First-principles data

Formula, Space group, System, Method, Remark, Result, experimental value
C₁₂H₁₄Cl₄N₄O₂Pt, No. 2, external pressure of 4.5 GPa, HSE06+D3(BJ), -, theoretical minimum direct band gap 2.723 eV, -
Cu₂Ga₂SiGeSe₈, No. 5, -, PBEsol, -, volume per atom 23 Å³ per atom, -
NiFe, No. 221, -, r2SCAN+SOC, -, net spin moment 1.9 μ_B/atom, "Fe0.5Ni0.5 (alloy, Fm-3m): saturation moment per atom = 1.69 μB (experimental value quoted from Swartzendruber et al.)"
MnIr₂Zn, No. 166, -, r2SCAN, -, "near-Fermi-level density of states (DOS, window half-width ≈ 0.4 eV) 0.523 states/eV per atom; largest local spin magnetic moment μ_spin 3.536 μB", -
SrPdFeAl₅, No. 44, -, PET-OMat-S (machine-learned potential), without LO-TO splitting, highest phonon wavenumber at q = 0 (without LO–TO splitting) 422 1/cm, -
HfFeCoIn, No. 216, -, PET-OMat-S (machine-learned potential), -, bulk modulus B 153 GPa, -
NpSO₅, -, "isolated sheet, ε_biax = +1.2% in plane", HISS, -, theoretical VBM–CBM gap 4.2 eV, -
C₄H₁₂P₁₀S₈, No. 2, -, r2SCAN+D3(BJ), -, directionally averaged hole effective mass (harmonic mean) 0.783 m_0; G_Hill 10.05 GPa; E_VRH 24.62 GPa; Voigt-Reuss-Hill Poisson ratio ν_VRH 0.224, -
Ta₄Sb₂AsP, No. 164, keeping the Hf₄Sb₂AsP lattice, HISS, -, theoretical VBM–CBM gap 0.0 eV, -
6R-TaSe2, R3m, -, optB88-vdW, -, "near-Fermi-level density of states (DOS, window half-width ≈ 0.2 eV) 0.630 states/eV per atom", -
SrBi₂O₆, No. 162, uniaxial strain ∥ [112̄0]: +3%, PBEsol, -, volume per atom 16 Å³ per atom, unstrained SrBi2O6 (P-31m): volume = 15.77 Å³/atom (diffraction)
KAg₂MnO₃, No. 62, -, r2SCAN, -, net spin moment 0.6 μ_B/atom, -
Ru₂BiO₆, No. 162, +1% (0001) biaxial strain, LAK, "doubtful: the average over energy may be far from the value at the Fermi level itself, and can even change the other way", "near-Fermi-level density of states (DOS, window half-width ≈ 0.2 eV) 0.780 states/eV per atom", -
L10 FePt, -, -, LDA, -, local orbital moment on the most magnetic species 0.083 μB, -
PbCdSe₂, No. 156, external pressure of 6 GPa, LDA, -, directionally averaged hole effective mass (harmonic mean) 0.708 m_0, -
CoNi₃Ge₂, No. 156, -, PET-OMat-S (machine-learned potential), -, bulk modulus B 180 GPa, -
Au₂BiScSe₄, No. 38, -, WC, -, E_f -0.4 eV atom⁻¹, -
ZnCu2GeSe4, I-4, -, N12-SX, -, strong-absorption onset (α = 10 μm⁻¹) 1.975 eV; reflectance (589 nm) 36.14 %; optical constant n at 589 nm 3.851; 589 nm extinction coefficient 0.766; optical constant n at 193 nm 2.571; 193 nm extinction coefficient 1.350, -
NaCuC₂, No. 123, -, r2SCAN, -, effective mass of electrons 0.34 m_0, -
PaAsTe, No. 129, -, HSE06, doubtful: it includes the strain energy of another functional's geometry, E_f -1.0 eV atom⁻¹, -
Nb2S3Te, -, "sheet, -0.8% uniaxial strain along a shortest lattice vector", LDA, doubtful, E_vac − EF 5.9 eV, -
CsCl-type TiIr, -, -, PBEsol, -, volume per atom 15 Å³ per atom, TiIr (P4/mmm): volume = 15.21 Å³/atom (diffraction)
La4PSe3, I4/mmm, +0.75% biaxial strain in the (001) plane, PBEsol, -, volume per atom 27 Å³ per atom, -
CeNiHg, P-62m, -, HSE06, -, volume per atom 20 Å³ per atom, -
AuSnBi, No. 107, -, LDA, -, "near-Fermi-level density of states (DOS, window half-width ≈ 0.2 eV) 0.427 states/eV per atom", -
RbLiZnTe2, I-4m2, -, PBEsol, without LO-TO splitting, highest phonon wavenumber at q = 0 (without LO–TO splitting) 342 1/cm, -
Au2InBi, P4/mmm, -0.75% uniaxial strain along [100], HSEsol, "doubtful: the k-mesh, or the interpolation on it, may be too coarse", "near-Fermi-level density of states (DOS, window half-width ≈ 0.2 eV) 0.417 states/eV per atom; Fermi velocity averaged over the Fermi surface 9.603 10⁵ m/s; E_strain -0.209 meV per atom; uniaxial stress σ (positive in tension) 0.510 GPa", -
MnAu₄, No. 12, -, PBEsol, not the ground state, E_f 0.0 eV atom⁻¹, -
Sn₅GeN₈, No. 166, -, r2SCAN, -, effective mass of electrons 0.12 m_0, -
C₂Cl₁₆Si₆, No. 2, external pressure of 1.5 GPa, HSE06+D3, -, longest Si bond length in the first coordination shell 2.022 Å; volume change -12.26 %, -
MnIr₃Al₂, No. 164, up-up-down-down magnetic structure, r2SCAN, -, net spin moment 0.0 μ_B/atom, -
CaY₂ZrO₆, No. 146, -, PBEsol, -, effective mass of electrons 0.66 m_0, -